Calculated properties

Q: What does DFT-PBEsol give for monoclinic carborundum (SiC) [Cm] ([010] axis strained uniaxially by +0.8%)?
A: The length of lattice vector a is 10.81 Å, the b is 2.926 Å, the lattice parameter c is 5.592 Å, the ρ is 3.064 g/cm^3, the mean NN distance is 1.724 Å and the minimum distance from Si to its nearest neighbors is 1.837 Å.
In experiments on unstrained SiC (phase not stated), the density is 3160 kg/m³, or 3.16 g/cm³ (293 K, high purity).

Task: estimate the GFN1-xTB (tight binding) result for rhombohedral ordered BiTe0.25Se0.75 [R-3m] (-1% (0001) biaxial strain).
Answer: V/N 25.9 Å3/atom

Task: estimate the DFT-PBEsol result for cubic lead(II) zirconate [Pm-3m].
Answer: electron effective mass m* 0.27 m0

Task: estimate the DFT-PBE result for rhombohedral CuNbO3 [R3c] (remark: doubtful).
Answer: hole effective mass (harmonic mean over directions) 2.412 m0

Q: What does DFT-PBEsol give for GaTaC2 [P63mc] (on the lattice of GaVC2) (remark: doubtful: the gap is so narrow that the bands may be inverted)?
A: The hole effective mass (harmonic mean over directions) is 0.846 m0.

Q: What does DFT-PBE give for monoclinic TiPt2NiSi4 [Pm] (+2% (010) biaxial strain)?
A: The electronic DOS in a window of about ±0.2 eV centered on the Fermi energy is 0.611 states/eV per atom, the energy relative to the unstrained structure is 6.535 meV atom⁻¹ and the mean in-plane stress σ∥ (positive = tensile) is 3.231 GPa.

Task: estimate the DFT-r2SCAN result for tetragonal ordered Cs0.5Rb0.5Os2O6 [I-4m2] (-3% (001) biaxial strain).
Answer: electronic DOS in a window of about ±0.4 eV centered on the Fermi energy 0.481 states/eV per atom

Q: What does DFT-PBEsol give for beta-chromium orthophosphate (+3% (001) biaxial strain) (remark: not the ground state)?
A: The V/N is 10.6 Å3/atom.
In experiments on unstrained CrPO4 (Imma), the volume is 11.74 Å³/atom (diffraction).

Task: estimate the DFT-PBEsol result for tetragonal Mn2CoCuSb2 [P-4m2] (+1.5% (100) biaxial strain).
Answer: calculated E_gap 0.00 eV

Q: What does DFT-r2SCAN give for L12-ordered Fe3Au?
A: The compression modulus is 159 GPa.

Q: What does PET-OMat-S (machine-learned potential) give for cubic RbBiO3 [Pm-3m] ([110] axis strained uniaxially by -1.6%)?
A: The energy relative to the unstrained structure is 1.815 meV atom⁻¹ and the uniaxial normal stress (compression negative) is -2.258 GPa.

Task: estimate the DFT-PBEsol result for a sheet of MnCl3.
Answer: highest spin magnetic moment among all atomic sites 3.667 μB

Task: estimate the BLYP result for orthorhombic TaTi2RuO8 [Pmmm].
Answer: net magnetic moment μ 0.09 μB per atom

Q: What does PBE+U give for tetragonal Gd2Ru5In9 [I4/mmm]?
A: The length of lattice vector a is 6.666 Å and the lattice parameter c is 14.43 Å.

Q: What does DFT-PBE give for orthorhombic FePtNi2 [Pmm2]?
A: The net magnetic moment μ is 1.19 μB per atom.

Task: estimate the r2SCAN+rVV10 result for cubic WRuAgAl [F-43m] (fixed TaRuAgAl cell) (remark: doubtful).
Answer: electronic DOS in a window of about ±0.2 eV centered on the Fermi energy 0.277 states/eV per atom